DFT results

Calculations on LiCo2Ge [Fm-3m] with r2SCAN yield a shear modulus of 105 GPa and a Young's modulus of elasticity of 249 GPa.
With r2SCAN, we obtain for Al1 Ni2 Sc2 [P4/mbm, #127] a shear modulus of 37 GPa and a Young's modulus of elasticity of 100 GPa.
With r2SCAN, we obtain for Ag2 La1 Mg3 [P6/mmm, #191] a shear modulus of 23 GPa and a Young's modulus of elasticity of 60 GPa.
With r²SCAN+rVV10, we obtain for Na4 S8 Sn3 [C2/c, #15] a shear modulus of 13 GPa and a Young's modulus of elasticity of 35 GPa.
Calculations on Ni2 Rh13 [P-1, #2] with r2SCAN yield a shear modulus of 145 GPa and a Young's modulus of elasticity of 367 GPa.
Calculations on In2 Sc1 Zn1 [P4/mmm, #123] with r²SCAN+rVV10 yield a shear modulus of 51 GPa and a Young's modulus of elasticity of 125 GPa.
With r²SCAN+U, we obtain for Cu2 Nb1 O8 Sr2 Y1 [P4/mmm, #123] a shear modulus of 78 GPa and a Young's modulus of elasticity of 199 GPa.
Calculations on Bi1 Gd3 O3 [C2/m, #12] with r2SCAN yield a shear modulus of 44 GPa and a Young's modulus of elasticity of 114 GPa.
With r²SCAN+rVV10, we obtain for A15 V3Si a shear modulus of 89 GPa and a Young's modulus of elasticity of 233 GPa. In experiments on V3Si (Pm-3n), the Young's modulus is 213 GPa (ultrasonic).
With r2SCAN, we obtain for Ag1 Bi2 O4 Rb1 [C2/m, #12] a shear modulus of 15 GPa and a Young's modulus of elasticity of 38 GPa.
Calculations on As4 Ba3 Li4 [Immm, #71] with r²SCAN+rVV10 yield a shear modulus of 29 GPa and a Young's modulus of elasticity of 70 GPa.
Calculations on Ca4 Cd3 Pb1 [I4/mmm, #139] with r²SCAN+rVV10 yield a shear modulus of 27 GPa and a Young's modulus of elasticity of 65 GPa.
Calculations on Cu1 La5 Pb3 [P63/mcm, #193] with r2SCAN yield a shear modulus of 24 GPa and a Young's modulus of elasticity of 61 GPa.
With r²SCAN+rVV10, we obtain for Al1 In1 S4 Zn1 [P21/m, #11] a shear modulus of 25 GPa and a Young's modulus of elasticity of 63 GPa.
Calculations on Y2Rh3Al [R-3m] with r²SCAN+rVV10 yield a shear modulus of 52 GPa and a Young's modulus of elasticity of 140 GPa.
Calculations on ordered Zr0.25Ti0.75N [Cmmm, #65] with PBEsol yield a shear modulus of 183 GPa and a Young's modulus of elasticity of 453 GPa.
With r2SCAN, we obtain for Au3 Mg2 Sc1 [P-3m1, #164] a shear modulus of 35 GPa and a Young's modulus of elasticity of 95 GPa.
Calculations on Nb3Se2 [I4/mmm] with r²SCAN+D4 yield a shear modulus of 42 GPa and a Young's modulus of elasticity of 106 GPa.
Calculations on Sc16RuAl47 [I4/mmm] with r2SCAN yield a shear modulus of 79 GPa and a Young's modulus of elasticity of 186 GPa.
With r²SCAN+U, we obtain for α-CoV2O6 [C2/m, #12] a shear modulus of 39 GPa and a Young's modulus of elasticity of 96 GPa.
Calculations on NiRhSi2 [Pmc21] with r2SCAN yield a shear modulus of 92 GPa and a Young's modulus of elasticity of 238 GPa.
Calculations on C15b HfNi5 with r2SCAN yield a shear modulus of 101 GPa and a Young's modulus of elasticity of 260 GPa.
With r2SCAN, we obtain for Ru1 Tc1 Zr2 [Fm-3m, #225] a shear modulus of 87 GPa and a Young's modulus of elasticity of 226 GPa.
Calculations on Al1 Li1 O4 Ti1 [Imma, #74] with r2SCAN yield a shear modulus of 93 GPa and a Young's modulus of elasticity of 231 GPa.
Calculations on Al2SiO5 [Cmcm] with r2SCAN yield a shear modulus of 129 GPa and a Young's modulus of elasticity of 327 GPa. In experiments on Al2SiO5 (sillimanite, Pnma), the shear modulus is 91.5 GPa (298 K, Voigt-Reuss-Hill average) and the Young's modulus is 235.9 GPa.
Calculations on 1T-HfSe2 with r²SCAN+D4 yield a shear modulus of 22 GPa and a Young's modulus of elasticity of 53 GPa.
With r2SCAN, we obtain for DySb [Fm-3m] a shear modulus of 42 GPa and a Young's modulus of elasticity of 103 GPa.
With r²SCAN+rVV10, we obtain for ordered Cd0.25Zn0.75Te [I-42m, #121] a shear modulus of 21 GPa and a Young's modulus of elasticity of 56 GPa.
Calculations on Cu1 Ga2 Sc3 [P-3m1, #164] with r2SCAN yield a shear modulus of 43 GPa and a Young's modulus of elasticity of 111 GPa.
Calculations on Pd23 Sb12 Sn1 Te12 [R3, #146] with r2SCAN yield a shear modulus of 25 GPa and a Young's modulus of elasticity of 71 GPa.
Calculations on L12 TiZn3 [Pm-3m, #221] with r2SCAN yield a shear modulus of 47 GPa and a Young's modulus of elasticity of 124 GPa.
With r2SCAN, we obtain for LiMg3Pt4 [P4/mmm] a shear modulus of 58 GPa and a Young's modulus of elasticity of 152 GPa.